{"compound": "rhombohedral HfNi2Sn2Zr", "space_group": "R3m, #160", "system": "uniaxial strain ε = +1% along [0001]", "method": "DFT-LDA", "electron band mass [m_e]": 0.51}
{"compound": "monoclinic potassium tetrachloroferrate(III) (KFeCl4)", "space_group": "P21/c, #14", "system": "spin polarization neglected", "method": "DFT (PBEsol)", "remark": "doubtful: it relaxed to a cell whose proportions differ from the given one's by over 8%", "cell volume per atom [Å³/atom]": 26.0, "experiment": "KFeCl4 (P21): volume 29.37 Å³/atom (293 K, diffraction)"}
{"compound": "cubic CoCu", "space_group": "Pm-3m, #221", "system": "at p = 10 GPa", "method": "EAM (force field)", "cell volume per atom [Å³/atom]": 10.9}
{"compound": "hexagonal GaInN2", "space_group": "P-6m2, #187", "method": "hybrid DFT (HSE06)", "computed lowest direct bandgap [eV]": 1.297, "experiment": "In0.5Ga0.5N (alloy, wurtzite, P63mc): band gap 1.75 eV (film, 295 K, optical absorption)"}
{"compound": "tetragonal Co2FePd", "space_group": "P4mm, #99", "method": "LDA (VWN)", "density of states within about 0.2 eV of the Fermi energy [states/eV per atom]": 0.910, "⟨vF⟩ [10⁵ m/s]": 3.226, "degree of spin polarisation around EF [%]": -61.38, "maximum spin magnetic moment on a single atom [Bohr magnetons]": 2.771}
{"compound": "monoclinic Al2GaInN8Sc4", "space_group": "P2/m, #10", "system": "uniaxial strain ε = +1% along [010]", "method": "DFT (PBEsol)", "lattice parameter a [Å]": 5.366, "length of lattice vector b [Å]": 3.116, "c-axis lattice parameter [Å]": 10.25, "mass density [g cm⁻³]": 5.216, "mean NN distance [Å]": 2.144, "shortest center-to-vertex distance in the N coordination polyhedron [Å]": 2.086}
{"compound": "Sr2MgWO6", "space_group": "P4/mcc", "method": "DFT (PBEsol)", "cell volume per atom [Å³/atom]": 12.5}
{"compound": "tetragonal NbO6Sr2Zr", "space_group": "P4/mmm, #123", "method": "DFT (PBE)", "cell volume per atom [Å³/atom]": 14.0}
{"compound": "K2NiF4-type O4Sr2Zr", "system": "uniaxial strain ε = -1.6% along [001]", "method": "DFT (PBEsol)", "harmonic mean of the directional hole effective masses [m_e]": 1.501, "strain energy Es [meV per atom]": 2.667, "longitudinal stress in uniaxial tension (+) or compression (−) [GPa]": -3.443}
{"compound": "MnFe5Co", "space_group": "Cm", "method": "DFT (PBE)", "density of states within about 0.2 eV of the Fermi energy [states/eV per atom]": 0.948, "degree of spin polarisation around EF [%]": 40.89, "maximum spin magnetic moment on a single atom [Bohr magnetons]": 2.438}
{"compound": "rhombohedral Co9Ta2W", "space_group": "R3m, #160", "system": "uniaxial strain ε = -0.75% along [11-20]", "method": "PET-OMat-S (machine-learned potential)", "strain energy Es [meV per atom]": 0.739, "longitudinal stress in uniaxial tension (+) or compression (−) [GPa]": -2.632}
{"compound": "tetragonal Ag2Cu2FP", "space_group": "P4mm, #99", "system": "at p = 5 GPa", "method": "DFT-LDA", "volume change [%]": -8.740}
{"compound": "trigonal lanthanum yttrium oxide (LaYO3)", "space_group": "P3m1, #156", "system": "+1% (0001) biaxial strain", "method": "DFT (PBEsol)", "εs": 22.8, "experiment": "LaYO3 (Pnma): static permittivity 29 (film, La2O3 and Y2O3 combined 1:1)"}
{"compound": "orthorhombic Pb4SSe3", "space_group": "Imm2, #44", "method": "DFT-LDA", "electron band mass [m_e]": 0.22}
{"compound": "rhombohedral Ge2O6SnZr", "space_group": "R3m, #160", "method": "DFT (PBEsol)", "εs": 15.7}
{"compound": "rhombohedral CNbSiW", "space_group": "R3m, #160", "method": "DFT (PBE)", "cell volume per atom [Å³/atom]": 13.7}
{"compound": "monoclinic HfN8Si4Ti", "space_group": "Pm, #6", "method": "DFT (PBEsol)", "ΔHf [eV/atom]": -1.18}
{"compound": "rhombohedral MgPbS2", "space_group": "R-3m, #166", "method": "DFT (PBEsol)", "harmonic mean of the directional hole effective masses [m_e]": 0.321}
{"compound": "orthorhombic S5SeSn6", "space_group": "Amm2, #38", "system": "-1% (001) biaxial strain", "method": "DFT-LDA", "strain energy Es [meV per atom]": 2.152, "average of the two in-plane principal stresses (tension taken as positive) [GPa]": -1.519}
{"compound": "orthorhombic MoNbS8Sn2", "space_group": "Pmm2, #25", "system": "+0.75% (010) biaxial strain", "method": "DFT-LDA", "remark": "doubtful: it includes the strain energy of another functional's geometry", "strain energy Es [meV per atom]": 1.266}
{"compound": "rhombohedral Li2NbO6Ta", "space_group": "R-3, #148", "system": "shear strain of +4.5% between the [11-20] and [1-100] directions", "method": "DFT (PBE)", "mean NN distance [Å]": 1.987, "shortest center-to-vertex distance in the Li coordination polyhedron [Å]": 1.993, "distance from lithium to the furthest atom in its first coordination sphere [Å]": 2.041}
{"compound": "orthorhombic titanium orthosilicate (TiSiO4)", "space_group": "Cmmm, #65", "system": "uniaxial strain ε = +3% along [001]", "method": "DFT (PBEsol)", "wavenumber of the lowest-lying optical phonon at the Brillouin zone centre (negative if imaginary) [cm^-1]": 90.37}
{"compound": "rhombohedral Br3Cs2I3Sn", "space_group": "R3m, #160", "system": "+1% (11-20) biaxial strain", "method": "PET-MAD-S 1.6 (machine-learned potential)", "strain energy Es [meV per atom]": 0.436, "average of the two in-plane principal stresses (tension taken as positive) [GPa]": 0.174}
{"compound": "orthorhombic GaIn2Sb3", "space_group": "Imm2, #44", "method": "SevenNet-0 (machine-learned potential)", "cell volume per atom [Å³/atom]": 34.3}